At the diffusion Monte Carlo on cohesion (with LDA's fixed nodes) level, Sr6P3N in Ia-3 shows a cohesive energy E_coh from diffusion quantum Monte Carlo of 3.46 eV per atom.

When BiS2 (C2/m) is measured, the band gap is 1.1 eV (monoclinic high-pressure phase, powder, UV-Vis-NIR spectroscopy). According to DFT-HSE06, BiS2 in C2/m has a theoretical E_gap of 1.65 eV.

According to DFT-r2SCAN, Mn2ZnGa in I4/mmm has a Fermi-level spin polarization magnitude of 20 % and an energy by which FM order is favored over the best competing order of 12 meV per magnetic atom.

According to DFT-r2SCAN, the (0001) surface plane of Cs3Sb2I9 in P6_3/mmc has a surface energy γ of 0.06 J m⁻².